Within GGA-PBE, lithium hexafluoroplatinate(IV) (Li2PtF6) (space group P4_2/mnm, #136) is found to have a volume per atom of 11.6 Å³ per atom. Experiment gives Li2PtF6 (P42/mnm) a volume of 10.93 Å³/atom (150 K, diffraction).

InSbPAs (space group Pmm2, #25) (+0.75% (010) biaxial strain) was studied in PET-OMAD-S (machine-learned potential), where its volume per atom equals 22.5 Å³ per atom.

zirconium cobalt germanide (Zr4Co7Ge6) (space group Im-3m, #229) was studied in MACE-MPA-0 (machine-learned potential), where its volume per atom equals 14.6 Å³ per atom.

Within PBE+D3, InGaSSe (space group P-6m2, #187) is found to have a volume per atom of 25.8 Å³ per atom.

Within GGA-PBE, ordered Sc0.75In0.25N (space group R-3m, #166) (+0.8% (0001) biaxial strain) is found to have a volume per atom of 12.1 Å³ per atom.

ordered Ga0.5In0.5N (space group P3m1, #156) was studied in PET-OMAD-S (machine-learned potential), where its volume per atom equals 13.4 Å³ per atom.

Within PBE+D3(BJ), In8Te3Se3S2 (space group Pm, #6) (-1% (001) biaxial strain) is found to have a volume per atom of 30.3 Å³ per atom.

Li2Co12As3P4 (space group P-6) was studied in GGA-PBE, where its volume per atom equals 11.9 Å³ per atom.

SnGeSi4N8 (space group Pm, #6) (-1.5% (001) biaxial strain) was studied in GGA-PBE, where its volume per atom equals 11.7 Å³ per atom.

sodium copper oxide (NaCu3O2) (space group R-3m, #166) was studied in GGA-PBE, where its volume per atom equals 15.3 Å³ per atom.

Within PET-OMAD-S (machine-learned potential), magnesium cadmium selenide (MgCd2Se3) (space group P2_1, #4) is found to have a volume per atom of 27.5 Å³ per atom.

Ga3O4Cl (space group P4/mmm, #123) was studied in GGA-PBE, where its volume per atom equals 13.3 Å³ per atom.